DFT results

barium zinc arsenide BaZnAs in No. 12 by r2SCAN+rVV10 -> reflectivity for light of wavelength 450 nm 39 %, reflectivity for light of wavelength 550 nm 37 %, reflectivity for light of wavelength 633 nm 35 %, reflectivity for light of wavelength 650 nm 35 %
SnHPO3 (tin(II) phosphite) in No. 9 by r2SCAN+rVV10 -> band gap pressure coefficient -131 meV/GPa, calculated hydrostatic deformation potential of the gap (dE_g/dlnV) 2.30 eV, calculated a_V (lowest direct gap) 2.37 eV, bulk modulus (K) 17.6 GPa
Sc6AgAl3 in P21/m by r²SCAN -> 3d orbital population per Sc atom (occupied states) 1.9, DOS-weighted average of E − E_F over occupied Sc 3d states -1.36 eV, 4d orbital population per Ag atom (occupied states) 9.7, DOS-weighted average of E − E_F over occupied Ag 4d states -5.32 eV, 3p orbital population per Al atom (occupied states) 2.6, DOS-weighted average of E − E_F over occupied Al 3p states -2.23 eV
TiV3Sb2(PO4)6 in P1 by r2SCAN+U -> main component V_zz of the EFG tensor at Ti 7.14 ×10²¹ V/m², EFG asymmetry parameter η at the Ti site 0.46, Ti NQCC (absolute value) 42.7 MHz, maximum titanium nuclear quadrupole resonance (NQR) frequency 8.95 MHz
ZrZn4 intermetallic in No. 74 by r²SCAN -> real part of the dielectric function at 633 nm -2.9, imaginary part of the dielectric constant at a wavelength of 633 nm 21
rubidium niobium fluoride Rb2NbF6 in No. 164 by r2SCAN shifted to the HSE06 gap -> calculated optical absorption onset relative to E_g 0.04 eV, direct absorption edge (α = 10 μm⁻¹) 7.88 eV, absorption coefficient at 589 nm from direct transitions 0.00 per μm, ideal PCE at 0.5 μm absorber thickness (direct transitions only) 1.9 %
Y12Ni6Pt intermetallic in No. 204 by r²SCAN -> d_NN(Ni–Ni) 2.36 Å, nearest-neighbour Y–Ni distance 2.67 Å, nearest-neighbour Y–Pt distance 3.37 Å
sodium silver uranium selenide Na3AgU2Se6 in No. 12 by r2SCAN+rVV10 -> electronic density of states at the Fermi level N(E_F) 0.17 per eV per atom
SrSeO4 in Cmce by HSE -> calculated E_gap 5.91 eV
lithium copper tantalum selenide LiCu2TaSe4 in No. 111 by r2SCAN+rVV10 -> CBM effective mass 0.97 m0
tantalum niobium sulfide TaNbS4 in No. 6 by r2SCAN+rVV10 -> elastic modulus c46 2.8 GPa
lithium lead chromium oxide LiPbCrO4 in No. 74 by HSE -> calculated E_gap 2.33 eV
MgNi4Cu in F-43m by r²SCAN -> ε_2^inter(0.5 eV) 148, ε_2^inter(0.75 eV) 64, ε_2^inter(1 eV) 40, ε_2^inter(1.25 eV) 30, ε_2^inter(1.5 eV) 20, ε_2^inter(2 eV) 16
Nb5CuSn3 intermetallic in No. 193 by r²SCAN -> ε_2^inter(0.5 eV) 72, ε_2^inter(0.75 eV) 50, ε_2^inter(1 eV) 40, ε_2^inter(1.25 eV) 33, ε_2^inter(1.5 eV) 25, ε_2^inter(2 eV) 20
lanthanum tin germanide La2Sn5Ge in No. 107 by r²SCAN -> average partial charge on lanthanum by Bader partitioning 1.37 e, average partial charge on tin by Bader partitioning -0.41 e, average partial charge on germanium by Bader partitioning -0.67 e
tetragonal molybdenum nickel boride by r²SCAN -> volume 10.3 A^3/atom [lab value: Mo2NiB2 (Immm): volume = 10.23 Å³/atom (diffraction)]
La2NiSn3 intermetallic in No. 25 by r²SCAN -> 5s orbital population per Sn atom (occupied states) 1.3, DOS-weighted average of E − E_F over occupied Sn 5s states -7.84 eV, 5p orbital population per Sn atom (occupied states) 2.8, DOS-weighted average of E − E_F over occupied Sn 5p states -2.68 eV
Na3NpO4(O2) in No. 14 by r²SCAN -> convex hull distance ΔE_hull 81 meV/atom, E_coh per atom 4.54 eV/atom, crystallographic density D_x 4.88 g/cc, formation enthalpy with spin-orbit coupling -2.115 eV/atom
Cs2LiIr(CN)6 in No. 225 by r2SCAN + SOC -> valence-band spin splitting 0.00 meV, VB spin-splitting coefficient α 0.00 eV Å, energy separation of the spin-split conduction bands 0.00 meV, spin-splitting coefficient α_CB 0.00 eV Å
VWRhIr intermetallic in No. 119 by r²SCAN -> reflectivity for light of wavelength 450 nm 60 %, reflectivity for light of wavelength 550 nm 63 %, reflectivity for light of wavelength 633 nm 61 %, reflectivity for light of wavelength 650 nm 61 %
gold tin antimonide Au8SnSb2 in No. 2 by r²SCAN -> worst-axis ρ_0λ 19.2 ×10⁻¹⁶ Ω m²
AmICl in Pnma by HSE -> calculated E_gap 2.11 eV
lithium thallium cadmium bromide Li3Tl3CdBr8 in No. 166 by HSE -> calculated E_gap 2.73 eV
ytterbium scandium niobium oxide Yb2ScNbO6 in No. 225 by r²SCAN -> E_form -3.23 eV/atom
K2Cu(SeO4)2 in No. 2 by r²SCAN -> magnetisation μ_0M 0.050 T
barium silver tin telluride BaAgSnTe3 in No. 11 by r2SCAN+rVV10 -> silver 4d density of states at the Fermi energy per eV per silver atom 0.076, barium 5d density of states at the Fermi energy per eV per barium atom 0.20, tin 5s density of states at the Fermi energy per eV per tin atom 0.50, tin 5p density of states at the Fermi energy per eV per tin atom 0.029, tellurium 5s density of states at the Fermi energy per eV per tellurium atom 0.007, tellurium 5p density of states at the Fermi energy per eV per tellurium atom 0.51
thallium calcium titanium bromide TlCaTiBr6 in No. 15 by r2SCAN+U+rVV10 -> electron effective mass along an axis tilted 5 degrees from [101] 3.9 m0, electron effective mass along an axis tilted 29 degrees from [10−1] 6.1 m0, m_e*[010] 7.6 m0
RaSrCaSeO6 in F-43m by r²SCAN -> volume 13.7 A^3/atom
vanadium molybdenum gallium carbide V3MoGa2C2 in No. 156 by r²SCAN -> lightness in the CIE L*a*b* color space 75, CIELAB a* (+ red, − green) 1, b* value -3, CIELAB chroma C* 3
Sc4AuC2S in No. 187 by r²SCAN -> B_0 121 GPa
rubidium calcium plutonium chloride RbCa2PuCl8 in No. 10 by r2SCAN+U -> convex hull distance ΔE_hull 62 meV/atom, crystallographic density D_x 3.08 g/cc
silver iron fluoride AgFeF5 in No. 15 by r2SCAN+U -> magnetisation μ_0M 0.46 T